We ran HSE06 on the (10-10) ScTi3In3 surface (P6_3/m) (14.2-Å-thick slab) and found that its work function is 3.63 eV. When a neutral palladium antisite on the bismuth site in TaPd6Bi (P4/mmm) (32-atom cell, μi = μi(pure element)) is calculated with LDA (remark: doubtful: it includes the strain energy of another functional's geometry), the defect formation energy is 0.26 eV. We ran SevenNet-l3i5 (machine-learned potential) on HfZr5C4N2 (C2/m) and found that its transverse speed of sound in a polycrystal is 4.177 km/s and its elastic Debye temperature is 590.5 K. We ran HSE06 on a neutral phosphorus monovacancy (site 6 of 6) in In3GaAl2P6 (Cm) (simulation box of 36 atoms) (remark: doubtful: a hybrid seldom loses a moment, so this one has probably kept a false state from its start) and found that its theoretical widest gap near the Fermi level is 1.131 eV, its theoretical gap between filled and empty levels is 0.000 eV, its net spin moment of the cell is 0.000 μB and its largest spin moment on one atom is 0.000 μB. When lead incorporated on the germanium sublattice in SrGeP2O8 (C2/m) (1 of 4 replaced) is calculated with HSEsol, the theoretical widest gap near the Fermi level is 4.661 eV and the theoretical gap between filled and empty levels is 4.661 eV. We ran HSE06 on Li2TlAsS4 (I-42m) and found that its volume is 22.8 Å³ per atom. When nickel incorporated on the zinc sublattice in chalcopyrite zinc germanium arsenide (I-42d) (dopant: Ni, 25%) is calculated with PBEsol, the theoretical gap between filled and empty levels is 0.000 eV. We ran LDA on W substituting for Zr in ZrInSeS (R3m) (1 in 7) (remark: doubtful: the cells may differ in a second way, such as a distortion that only some of them made, so their differences needn't come from the stated change) and found that its density of states within about 0.4 eV of the Fermi level is 0.404 states/eV per atom. When the (100) surface of In4AlPSb4 (Imm2) (8.9 Å film) is calculated with HSE06, the mean distance to the nearest neighbour is 2.647 Å, the distance between the film's outermost nuclei is 7.611 Å and the shortest distance between two atoms is 2.346 Å. We ran r2SCAN+SOC on a neutral molybdenum antisite on the niobium site (site 2 of 4) in Nb7Mo (P4/mmm) (simulation box of 32 atoms) and found that its density of states within about 0.4 eV of the Fermi level is 1.195 states/eV per atom. We ran SevenNet-l3i5 (machine-learned potential) on Ag substituting for Cd (site 3 of 3) in Cd3Hg4ZnS8 (Pm) (1 in 6) and found that its substitution energy is 1.35 eV. We ran SevenNet-0 (machine-learned potential) on Pb substituting for In (site 2 of 2) in In2GaP3 (R3) (1 in 16) and found that its substitution energy is 1.05 eV. We ran PBEsol on the (100) Cu5Ge surface (C2/m) (7.6-Å-thick slab) and found that its surface energy is 1.61 J/m². When a neutral nitrogen monovacancy (next to 1 Ti) in Ba2ZrTiN4 (P4mm) (simulation box of 32 atoms) is calculated with PBEsol, the mean outward shift of the defect site's first shell of neighbours is 0.218 Å and the largest shift of a host atom is 0.218 Å. When a neutral copper monovacancy in BaCu2Al3 (Cmcm) (simulation box of 24 atoms) is calculated with optPBE-vdW, the density of states within about 0.4 eV of the Fermi level is 0.341 states/eV per atom. When a sheet of orthorhombic GeS (Pnma) (4 layers) is calculated with MS2, the theoretical band gap is 1.36 eV. Measurements on GeS (Pnma) find a band gap of 1.6 eV (nanostructure, 60 layers, absorption edge). When niobium incorporated on the titanium sublattice in NiCr2TiO6 (R3) (1 of 4 replaced) is calculated with r2SCAN+rVV10, the substitution energy is 2.43 eV. When the (010) eta-AuSn4 surface (Ccce) (17.6-Å-thick slab) is calculated with HSE06, the work function is 4.11 eV. We ran mBEEF on Zn2PCl (I-42d) and found that its hole mass (harmonic mean over directions) is 1.002 m_e. We ran r2SCAN+D3(BJ) on Hf2ZrS3Se3 (R3) and found that its mean electron mass is 0.60 electron masses. We ran PBEsol on substitutional zinc in rhodium metal (Fm-3m) (1 of 27 replaced) and found that its substitution energy is -0.28 eV. When the (101) MgHf4In5 surface (P4/mmm) (12.2-Å-thick slab) is calculated with r2SCAN+D3(BJ), the surface energy is 1.70 J/m². We ran WC on scheelite-type barium tungstate and found that its volume is 16.5 Å³ per atom. We ran PET-MAD-S 1.6 (machine-learned potential) on the (110) ordered MgS0.5Se0.5 surface (I-42d) (8.2-Å-thick slab) and found that its surface energy is 0.61 J/m². When Si7C3Ge4 (Cm) is calculated with r2SCAN+SOC, the density of states within about 0.4 eV of the Fermi level is 0.073 states/eV per atom. When the (110) Ca5Pd4Au surface (P4/mmm) (9.9-Å-thick slab) is calculated with r2SCAN, the surface energy is 0.77 J/m². We ran PBEsol on the neutral tin self-interstitial in CaY2SnN (P4/mmm) (30-atom cell, μi = μi(pure element)) and found that its defect formation energy is 2.27 eV. We ran LDA on a (001) slab of VPd (roughly 12 Å in thickness, outermost Pd sites occupied by Co) and found that its density of states within about 0.2 eV of the Fermi level is 1.239 states/eV per atom. We ran r2SCAN on a neutral indium antisite on the silver site (11-fold site) in Ni4Ag3In3 (P-3m1) (30-atom cell, μi = μi(pure element)) and found that its defect formation energy is -0.79 eV. When Ca6Zn5Sn (Immm) is calculated with rVV10 (remark: doubtful: it includes the strain energy of another functional's geometry), the energy of formation is -0.37 eV per atom. We ran PET-OMAD-S (machine-learned potential) on Rh4Cu (R-3m) (remark: without LO-TO splitting) and found that its top optical phonon is 251 cm⁻¹. We ran mBEEF on ZnAlNO (Pca2_1) and found that its mean electron mass is 0.31 electron masses.